Simulation summary

trigonal Al4GaScN6 (#156), neutral aluminum-site vacancy (site 3 of 4), 36 atoms per supercell by hybrid DFT (HSE06) -> calculated maximum gap around the Fermi energy 1.463 eV, calculated energy gap between occupied and unoccupied states 1.216 eV, net spin magnetic moment per cell 3 Bohr magnetons, maximum local spin moment 0.598 Bohr magnetons
rhombohedral SnAg2GeBr6 (#146) by GW (G0W0@PBE) -> calculated maximum gap around the Fermi energy 3.681 eV, calculated energy gap between occupied and unoccupied states 3.681 eV
Ca4BiTe2I (I4/mmm) by hybrid DFT (HSE06) -> calculated maximum gap around the Fermi energy 1.738 eV, calculated energy gap between occupied and unoccupied states 1.738 eV
triclinic GaPSSe3 (#1) by r2SCAN0 -> calculated maximum gap around the Fermi energy 3.568 eV, calculated energy gap between occupied and unoccupied states 3.568 eV
Cu3NbSeTe3 (R3m), Br substituting for Se, 1 in 4 by hybrid DFT (HSE06) -> calculated maximum gap around the Fermi energy 1.413 eV, calculated energy gap between occupied and unoccupied states 0.000 eV
Cu2SiS3 (Cm), As substituting for S (next to 3 Cu and 1 Si), 1 in 18 by MS1 -> calculated maximum gap around the Fermi energy 1.297 eV, calculated energy gap between occupied and unoccupied states 0.000 eV; vs measured: undoped Cu2SiS3 (phase not stated): band gap 2.56 eV
enargite-type Cu3PSe4, substitutional molybdenum on the phosphorus site, 1 out of 4 by HSE12 -> calculated maximum gap around the Fermi energy 0.942 eV, calculated energy gap between occupied and unoccupied states 0.942 eV, net spin magnetic moment per cell 1 Bohr magnetons, maximum local spin moment 0.826 Bohr magnetons; vs measured: undoped Cu3PSe4 (Pmn21): band gap 1.35 eV (optical band gap)
half-Heusler PtTiGe (#216), substitutional rhodium on the titanium site, 1 out of 8 by hybrid DFT (HSE06) -> calculated maximum gap around the Fermi energy 0.285 eV, calculated energy gap between occupied and unoccupied states 0.285 eV, net spin magnetic moment per cell 1 Bohr magnetons, maximum local spin moment 0.689 Bohr magnetons
rhombohedral KIBr2 (#166), neutral bromine-site vacancy, 28 atoms per supercell by hybrid DFT (HSE06) (remark: doubtful) -> calculated maximum gap around the Fermi energy 1.708 eV
monoclinic RhAgF4 (#15) by hybrid DFT (HSE06) -> calculated maximum gap around the Fermi energy 3.030 eV, calculated energy gap between occupied and unoccupied states 3.030 eV
tetragonal Zn6CdMgS8 (#111) by evGW@r2SCAN -> calculated maximum gap around the Fermi energy 3.591 eV, calculated energy gap between occupied and unoccupied states 3.591 eV
rhombohedral LaF2I (#166), neutral lanthanum-site vacancy, 32 atoms per supercell by HSE06+D3(BJ) -> calculated maximum gap around the Fermi energy 2.827 eV, calculated energy gap between occupied and unoccupied states 0.223 eV, net spin magnetic moment per cell 1 Bohr magnetons, maximum local spin moment 0.204 Bohr magnetons
rhombohedral ZrLa2CaO6 (#146) by PBE0-1/3 -> calculated maximum gap around the Fermi energy 7.512 eV, calculated energy gap between occupied and unoccupied states 7.512 eV
BaMnP2Se8 (P-3), Si substituting for P, 1 in 6 by hybrid DFT (HSE06) (remark: doubtful) -> calculated maximum gap around the Fermi energy 0.464 eV
cubic K3TeH (#221), substitutional bismuth on the tellurium site, 1 out of 8 by hybrid DFT (HSE06) -> calculated maximum gap around the Fermi energy 2.008 eV, calculated energy gap between occupied and unoccupied states 0.678 eV, net spin magnetic moment per cell 1 Bohr magnetons
rhombohedral Zn6CdSe7 (#160), neutral selenium-site vacancy (site 6 of 7), 42 atoms per supercell by hybrid DFT (HSE06) -> calculated maximum gap around the Fermi energy 2.040 eV, calculated energy gap between occupied and unoccupied states 2.040 eV
LiFeC2O6 (R-3), P substituting for O, 1 in 24 by DFT (PBEsol) (remark: not the ground state) -> calculated maximum gap around the Fermi energy 0.296 eV, calculated energy gap between occupied and unoccupied states 0.000 eV
orthorhombic Li2SO4 (#63) by HISS -> calculated maximum gap around the Fermi energy 9.452 eV, calculated energy gap between occupied and unoccupied states 9.452 eV
CdZn2Te3 (C2221) by r2SCAN+D3(BJ) -> calculated maximum gap around the Fermi energy 1.589 eV, calculated energy gap between occupied and unoccupied states 1.589 eV
monoclinic ZnSrF4 (#15), substitutional barium on the strontium site, 1 out of 4 by RS-DDH -> calculated maximum gap around the Fermi energy 9.996 eV, calculated energy gap between occupied and unoccupied states 9.996 eV
cubic perovskite ZrBaO3, substitutional cobalt on the zirconium site, 1 out of 8 by DFT (PBEsol) (remark: doubtful) -> calculated maximum gap around the Fermi energy 0.987 eV, calculated energy gap between occupied and unoccupied states 0.000 eV; vs measured: undoped ZrBaO3 (cubic perovskite, Pm-3m): band gap 5.3 eV
RbMgBiCl6 (P312), neutral Ar interstitial, 27-atom cell by hybrid DFT (HSE06) -> calculated maximum gap around the Fermi energy 4.766 eV, calculated energy gap between occupied and unoccupied states 4.766 eV
trigonal Zn2Cd4Se5Te (#156), neutral antisite cadmium on the zinc sublattice (next to 4 Se), 36 atoms per supercell by hybrid DFT (HSE06) -> calculated maximum gap around the Fermi energy 0.759 eV, calculated energy gap between occupied and unoccupied states 0.759 eV
orthorhombic GaS (#58) by DFT (r2SCAN) -> calculated maximum gap around the Fermi energy 2.123 eV, calculated energy gap between occupied and unoccupied states 2.123 eV; vs measured: GaS (β): band gap 2.5 eV (indirect)
tetragonal AgKSe (#129) by HSEsol -> calculated maximum gap around the Fermi energy 1.309 eV, calculated energy gap between occupied and unoccupied states 1.309 eV
Li2RaSiS4 (I-42m) by DSH -> calculated maximum gap around the Fermi energy 4.577 eV, calculated energy gap between occupied and unoccupied states 4.577 eV
orthorhombic SnSiO4 (#65), substitutional titanium on the tin site, 1 out of 4 by mBJ -> calculated maximum gap around the Fermi energy 3.266 eV, calculated energy gap between occupied and unoccupied states 3.266 eV
RbGaP (C2/m), Si substituting for P, 1 in 12 by hybrid DFT (HSE06) -> calculated maximum gap around the Fermi energy 0.651 eV, calculated energy gap between occupied and unoccupied states 0.000 eV
tetragonal TlNaO2 (#141) by DFT (r2SCAN) -> calculated maximum gap around the Fermi energy 1.046 eV, calculated energy gap between occupied and unoccupied states 1.046 eV
monoclinic W2SeTe3 (#8), substitutional arsenic on the selenium site (site 2 of 2), 1 out of 4 by rVV10 -> calculated maximum gap around the Fermi energy 0.442 eV, calculated energy gap between occupied and unoccupied states 0.000 eV
wolframite-type NbScO4 (#13), substitutional zinc on the niobium site, 1 out of 4 by r2SCAN-L -> calculated maximum gap around the Fermi energy 2.797 eV, calculated energy gap between occupied and unoccupied states 0.057 eV; vs measured: undoped NbScO4 (monoclinic wolframite-type, P2/c): band gap 4.8 eV (powder, UV-vis diffuse reflectance)
foordite (Nb2SnO6), substitutional tantalum on the niobium site, 1 out of 8 by GW (G0W0@r2SCAN) -> calculated maximum gap around the Fermi energy 3.275 eV, calculated energy gap between occupied and unoccupied states 3.275 eV; vs measured: undoped Nb2SnO6 (C2/c): optical gap 2.33 eV (roughly, with about 2.45 eV in most powders from a flux, at an unstated temperature, by diffuse reflectance)